Calculations on cubic cesium cadmium trichloride with PBEsol yield a polycrystalline longitudinal elastic wave velocity vl of 3.735 km s⁻¹, a polycrystalline transverse sound velocity of 1.986 km s⁻¹ and a Debye temperature (elastic) of 216.9 K.
With PET-OMat-S (machine-learned potential), we obtain for In4GaSb2As3 [Cm] a polycrystalline longitudinal elastic wave velocity vl of 3.779 km s⁻¹, a polycrystalline transverse sound velocity of 2.107 km s⁻¹ and a Debye temperature (elastic) of 222.4 K.
With PET-OMAD-S (machine-learned potential), we obtain for B2 CuSc [Pm3̄m] a polycrystalline longitudinal elastic wave velocity vl of 5.152 km s⁻¹, a polycrystalline transverse sound velocity of 2.734 km s⁻¹ and a Debye temperature (elastic) of 357.1 K.
Calculations on CoCu₂ [Fm3̄m] with MACE-MPA-0 (machine-learned potential) yield a polycrystalline longitudinal elastic wave velocity vl of 3.644 km s⁻¹, a polycrystalline transverse sound velocity of 0.764 km s⁻¹ and a Debye temperature (elastic) of 106.3 K.
With PBEsol, we obtain for spinel S₄Y₂Zn a polycrystalline longitudinal elastic wave velocity vl of 5.407 km s⁻¹, a polycrystalline transverse sound velocity of 2.781 km s⁻¹ and a Debye temperature (elastic) of 326.6 K.
Calculations on Al3InGaAs5 [Pm] with PET-OMAD-S+D3(BJ) (machine-learned potential) yield a polycrystalline longitudinal elastic wave velocity vl of 4.948 km s⁻¹, a polycrystalline transverse sound velocity of 2.678 km s⁻¹ and a Debye temperature (elastic) of 312.2 K.
Experiment gives SrSi2 (P4332) a Debye temperature of 380 K (polycrystal, from elastic constants, quoted from Hashimoto et al.). Calculations on cubic strontium disilicide with PBE yield a polycrystalline longitudinal elastic wave velocity vl of 5.429 km s⁻¹, a polycrystalline transverse sound velocity of 3.023 km s⁻¹ and a Debye temperature (elastic) of 349.9 K.
Calculations on Al₅AsIn₂P₅Sb [Cm] with PET-MAD-S 1.6 (machine-learned potential) yield a polycrystalline longitudinal elastic wave velocity vl of 5.692 km s⁻¹, a polycrystalline transverse sound velocity of 3.206 km s⁻¹ and a Debye temperature (elastic) of 371.4 K.
Calculations on Ge₂Si₉Sn [P31m] with GFN1-xTB (tight binding) yield a polycrystalline longitudinal elastic wave velocity vl of 6.612 km s⁻¹, a polycrystalline transverse sound velocity of 3.603 km s⁻¹ and a Debye temperature (elastic) of 420.9 K.
Experiment gives HfC (Fm-3m) a Debye temperature of 553 K (from elastic constants, per gram-atom basis, average or preferred value). With PET-MAD-S 1.6 (machine-learned potential), we obtain for NaCl-type hafnium(IV) carbide a polycrystalline longitudinal elastic wave velocity vl of 5.998 km s⁻¹, a polycrystalline transverse sound velocity of 3.735 km s⁻¹ and a Debye temperature (elastic) of 528.0 K.
When YPtSb (F-43m) is measured, the longitudinal speed of sound is 4.409 km/s (polycrystal, 92.4% dense, ultrasonic pulse echo), the transverse speed of sound is 2.512 km/s (polycrystal, 92.4% dense, ultrasonic pulse echo) and the Debye temperature is 283 K (polycrystal, 92.4% dense, from elastic constants, from ultrasonic pulse-echo speeds of sound). With SevenNet-l3i5 (machine-learned potential), we obtain for half-Heusler yttrium platinum antimonide a polycrystalline longitudinal elastic wave velocity vl of 4.019 km s⁻¹, a polycrystalline transverse sound velocity of 2.012 km s⁻¹ and a Debye temperature (elastic) of 232.2 K.
With PET-OMat-S (machine-learned potential), we obtain for GaIn₂P₃ [Cmc2₁] a polycrystalline longitudinal elastic wave velocity vl of 5.037 km s⁻¹, a polycrystalline transverse sound velocity of 2.884 km s⁻¹ and a Debye temperature (elastic) of 328.8 K.
With MACE-MPA-0 (machine-learned potential), we obtain for Ca₃NP [Pm3̄m] a polycrystalline longitudinal elastic wave velocity vl of 7.191 km s⁻¹, a polycrystalline transverse sound velocity of 4.316 km s⁻¹ and a Debye temperature (elastic) of 512.7 K.
Experiment gives CdO (Fm-3m) a Debye temperature of 255 K (NaCl structure, diffraction, divalent-ion scattering factors, X-ray Debye-Waller factors). With PBEsol, we obtain for rock salt cadmium monoxide a polycrystalline longitudinal elastic wave velocity vl of 5.051 km s⁻¹, a polycrystalline transverse sound velocity of 2.427 km s⁻¹ and a Debye temperature (elastic) of 346.4 K.
With r2SCAN, we obtain for AlIrNb₆ [Pm3̄] a polycrystalline longitudinal elastic wave velocity vl of 5.905 km s⁻¹, a polycrystalline transverse sound velocity of 3.189 km s⁻¹ and a Debye temperature (elastic) of 410.7 K.
Calculations on Ge₂Si₃Sn [Cm] with GFN1-xTB (tight binding) yield a polycrystalline longitudinal elastic wave velocity vl of 5.536 km s⁻¹, a polycrystalline transverse sound velocity of 2.974 km s⁻¹ and a Debye temperature (elastic) of 342.2 K.